Calculated properties

Task: estimate the MACE-MPA-0 (machine-learned potential) result for Al₂SiO₅ in C2/c, monoclinic.
Answer: volume 9 Å³/atom
In the lab, Al2SiO5 (P-1) shows a volume of 9.19 Å³/atom (diffraction).

Task: estimate the PBE result for KCoNiIn₉ in P-6m2, hexagonal (biaxial ε∥ = -1.2%, (10-10) plane).
Answer: energy relative to the unstrained cell 1.753 meV/atom and mean in-plane stress, positive in tension -0.967 GPa

Q: What does r2SCAN give for MgCdZnO₃ in P3m1, trigonal?
A: The shear modulus (Hill average) is 27.86 GPa, the Young's modulus (Hill average) is 77.66 GPa, the elastic constant C11 is 162.0 GPa, the elastic constant C12 is 95.31 GPa and the elastic constant C13 is 99.57 GPa.

Q: What does LDA give for Cu2ZrP2 in P-3m1?
A: The volume is 15 Å³/atom.

Q: What does r2SCAN+rVV10 give for InB2N3 in Fmm2?
A: The formation energy is -0.7 eV/atom.

Q: What does AM05 give for CsPbBr₂Cl in P4/mmm, tetragonal (biaxial ε∥ = +2%, (110) plane)?
A: The energy relative to the unstrained cell is 3.672 meV/atom and the mean in-plane stress, positive in tension is 0.709 GPa.

Task: estimate the PET-MAD-S 1.6 (machine-learned potential) result for YSc₄N₅ in R-3m, rhombohedral.
Answer: lowest optical phonon at the zone centre (negative if imaginary) 117.1 cm⁻¹

Task: estimate the SCAN result for Ir4Ni2Ge3 in Amm2.
Answer: calculated band gap 0.0 eV

Task: estimate the PBEsol result for Co₂NiSi₆ in C2/m, monoclinic (C2/m ordering).
Answer: volume 13 Å³/atom

Task: estimate the PET-OMat-S (machine-learned potential) result for Ru₂RhNi in P3m1, trigonal.
Answer: shear modulus (Hill average) 117.5 GPa, Young's modulus (Hill average) 304.9 GPa, elastic constant C11 430.2 GPa, elastic constant C12 154.4 GPa, elastic constant C13 160.3 GPa and elastic constant C33 444.1 GPa

Q: What does PBE0@PBE give for a 2D sheet of SnZnS₂ (constrained to the SnZnSe₂ lattice) (remark: doubtful)?
A: The ionization energy is 6.7 eV.

Q: What does SevenNet-l3i5 (machine-learned potential) give for NbMnCoIn in F-43m?
A: The longitudinal speed of sound in a polycrystal is 4.451 km/s, the transverse speed of sound in a polycrystal is 1.706 km/s and the elastic Debye temperature is 234.9 K.

Task: estimate the PBE0 result for Cu2FeSiTe4 in Fmm2.
Answer: net magnetic moment 0.0 μB/atom

Task: estimate the rSCAN result for SnSi₂O₆ in C222, orthorhombic.
Answer: calculated band gap 4.0 eV

Task: estimate the rev-vdW-DF2 result for BN in F-43m, cubic.
Answer: bulk modulus 371 GPa
As measured, it has a bulk modulus of 400 GPa (cubic).

Task: estimate the PBE result for Cu₃TeS₃Cl in R3m, rhombohedral (ε_biax = -2.4% in the (10-10) plane, all other strains zero) (remark: doubtful).
Answer: hole mass (harmonic mean over directions) 0.719 m_e

Q: What does MACE-MPA-0 (machine-learned potential) give for Sc₂GaAlO₆ in R3, rhombohedral?
A: The elastic constant C44 is 83.16 GPa.

Task: estimate the r2SCAN+D3(BJ) result for AgNS₂ in Imm2, orthorhombic (4 GPa).
Answer: calculated band gap 0.0 eV

Task: estimate the PBEsol result for a 2D sheet of WZrTiS₆.
Answer: density of states within about 0.2 eV of the Fermi level 0.588 states/eV per atom

Task: estimate the PET-MAD-S 1.6 (machine-learned potential) result for a sheet of Sn2SSe (+1.6% uniaxial strain in its plane, at right angles to a shortest lattice vector).
Answer: energy relative to the unstrained cell 0.440 meV/atom and uniaxial stress, positive in tension 0.284 N/m

Task: estimate the PBE result for MnS in Cmc2₁, orthorhombic (uniaxial strain ∥ [100]: -0.75%).
Answer: largest spin moment on one atom 4.034 μB, energy relative to the unstrained cell 0.219 meV/atom and uniaxial stress, positive in tension -0.398 GPa
Experiment gives unstrained MnS (α, Fm-3m) an ordered moment of 5 μB (for Mn, low temperature, neutron diffraction).

Task: estimate the PBE result for Si₃C in R3m, rhombohedral (20 GPa).
Answer: density of states within about 0.2 eV of the Fermi level 0.331 states/eV per atom and mean Fermi velocity 9.368 10⁵ m/s

Q: What does PBE give for RuNi₂AgAl₄ in R-3m, rhombohedral?
A: The density of states within about 0.2 eV of the Fermi level is 0.303 states/eV per atom.

Q: What does r2SCAN give for SnGeSi2O8 in Immm (-1% uniaxial strain along [100])?
A: The mean electron effective mass is 0.34 m_e.

Task: estimate the PBE result for PtPdSi in P3m1, trigonal.
Answer: density of states within about 0.2 eV of the Fermi level 0.284 states/eV per atom

Q: What does r2SCAN+rVV10 give for Y₂CoSn₈ in P4/mmm, tetragonal?
A: The density of states within about 0.4 eV of the Fermi level is 0.480 states/eV per atom.

Task: estimate the PBE result for Zr₂HfO₆ in P-3m1, trigonal (2.5 GPa).
Answer: lowest optical phonon at the zone centre (negative if imaginary) 90.86 cm⁻¹

Task: estimate the r2SCAN result for TiTaW6 in Pmmm.
Answer: longest distance from W to its first shell of neighbours 2.779 Å

Q: What does r2SCAN give for fluorite-type ScH₂ in Fm-3m, cubic?
A: The lowest optical phonon at the zone centre (negative if imaginary) is 997.1 cm⁻¹.

Q: What does PBE give for cubic SrRuO₃ (7.5 GPa)?
A: The density of states within about 0.2 eV of the Fermi level is 0.542 states/eV per atom, the spin polarisation near the Fermi level is 4.60 % and the largest spin moment on one atom is 0.786 μB.
Experimentally, SrRuO3 (Pnma) has an ordered moment of 1.4 μB (for Ru, at a low temperature, by neutron diffraction, on a powder).

Q: What does PBE give for HfSiO₄ in P2₁, monoclinic?
A: The volume is 21 Å³/atom.
Experimentally, HfSiO4 (I41/amd) has a volume of 10.73 Å³/atom (diffraction).

Q: What does vdW-DF-cx give for Cd2SSe in P-4m2 (-1.5% biaxial strain in the (001) plane)?
A: The lowest optical phonon at the zone centre (negative if imaginary) is 40.67 cm⁻¹.